[SevenNet-l3i5 (machine-learned potential)] Ni4Zn3Al (I4/mmm), at the lattice parameters of Pt4Zn3Al (remark: without LO-TO splitting): highest optical phonon frequency at Γ = 213 cm^-1
[SevenNet-l3i5 (machine-learned potential)] BaPdAlSi2 (I4mm): E_f = -0.5 eV/atom
[rev-vdW-DF2] 1T-PdSe2 (P-3m1), uniaxially strained by +1% along [0001]: DOS near EF (about ±0.2 eV) = 0.424 states/eV per atom, avg. Fermi velocity vF = 5.230 10⁵ m/s, E(ε) − E(0) = 0.292 meV/atom, applied uniaxial stress (σ > 0 for tension) = 0.443 GPa
[r2SCAN+SOC] TaRuAl (Cmcm): E_f = -0.5 eV/atom
[r2SCAN+SOC] BaAuZnGe2 (I4mm): E_f = -0.5 eV/atom
[BEEF-vdW] HfZr2N3 (P-6m2): E_f = -1.6 eV/atom
[HSE03] Al4NP2Sb (P-4m2) (remark: without LO-TO splitting): highest optical phonon frequency at Γ = 502 cm^-1
[DFT-PBEsol] ScRhPdCd (F-43m), at the lattice parameters of ScRhNiCd (remark: without LO-TO splitting): highest optical phonon frequency at Γ = 240 cm^-1
[r2SCAN+D3(BJ)] 2H-NbS2 (P63/mmc), +2.4% biaxial strain in the (0001) plane, other dimensions held: DOS near EF (about ±0.2 eV) = 0.990 states/eV per atom, E(ε) − E(0) = 17.63 meV/atom, direction-averaged in-plane stress σip (positive for tension) = 5.646 GPa
[DFT (LDA)] NaHSe (P2_1/m): static dielectric constant ε0 = 8
[DFT-HSE06] CrVO4-type InVO4: calculated lowest direct band-gap energy E_dir = 4.839 eV
[DFT-PBEsol] Ca4TaNbAs6 (C2): DOS near EF (about ±0.4 eV) = 0.210 states/eV per atom
[DFT-HSE06] Ag4SrP2 (R-3m): lowest zone-centre optic mode frequency (negative when imaginary) = 41.04 cm^-1
[DFT-r2SCAN] InAl3As4 (I-42m) (remark: without LO-TO splitting): highest optical phonon frequency at Γ = 374 cm^-1
[DFT-PBEsol] wurtzite-derived Mg2PN3, +2% biaxial strain parallel to (100), zero out-of-plane strain: lowest zone-centre optic mode frequency (negative when imaginary) = 221.5 cm^-1, relative permittivity εr (electronic contribution, averaged over directions) = 4.355, direction-averaged n(0) = 2.087
[r2SCAN+SOC] Zr5Ir (Cmmm): volume per atom = 21 Å³/atom
[HSE06+BSE] M-type YTaO4: Eb (lowest direct exciton) = 0.895 eV, E_opt (first bright exciton) = 5.295 eV, index of refraction at 589 nm (excitons included) = 2.170
[DFT-HSE06] HfTi5N6 (P4/mmm): calculated band gap = 0.0 eV
[vdW-DF2] YScO2H2 (P-4m2): hole effective mass mh* harmonically averaged over directions = 1.794 m_0
[DFT-HSE06] Ag2HgSiS2Se2 (Fmm2): calculated band gap = 1.1 eV
[AM05] Al5P2As3 (Imm2): calculated band gap = 1.4 eV
[DFT-PBEsol] NbCr2C2N (Amm2), at the lattice parameters of NbW2C2N: lowest zone-centre optic mode frequency (negative when imaginary) = 192.3 cm^-1
[PET-OMat-S (machine-learned potential)] NbW (Fd-3m), uniaxially strained by -2% along [001]: lowest zone-centre optic mode frequency (negative when imaginary) = 160.1 cm^-1
[DFT-r2SCAN] MgTiF6 (R-3): volume per atom = 14 Å³/atom
[MACE-MPA-0 (machine-learned potential)] Sr4SnTe5 (R-3m): C44 = 28.97 GPa, Poisson's ratio νH in the Hill approximation = 0.249, polycrystalline longitudinal elastic wave velocity vl = 3.593 km s⁻¹, polycrystalline transverse sound velocity = 2.076 km s⁻¹, Debye temperature from elastic constants = 205.7 K
[OFR2] hcp Ru (P63/mmc): volume per atom = 13 Å³/atom; vs lab value: volume 13.55 Å³/atom (diffraction)
[PET-OMAD-S+D3(BJ) (machine-learned potential)] CsInO2 (R3m): volume per atom = 16 Å³/atom
[DFT-r2SCAN] LaPtSbO6 (P312), biaxially strained by +0.8% in the (0001) plane: a = 5.316 angstrom, unit cell dimension c = 5.161 angstrom, ρ = 7.253 g cm⁻³, mean distance to the closest neighbouring atom = 2.055 angstrom, shortest O nearest-neighbour distance = 2.003 angstrom, maximum first-shell bond length around oxygen = 2.021 angstrom
[PBEsol+D3(BJ)] In4GaP2Sb3 (R3m): volume per atom = 29 Å³/atom
[WC] CsAcSe2 (P6_3/mmc), biaxially strained by +1.6% in the (11-20) plane: calculated band gap = 2.4 eV
[DFT-r2SCAN] ZrAl3-type Pd3In (I4/mmm), -2% biaxial strain in the (100) plane: volume per atom = 16 Å³/atom
[DFT-HSE06] SrGaAs (P3m1), at the lattice parameters of SrGaSb: calculated band gap = 0.8 eV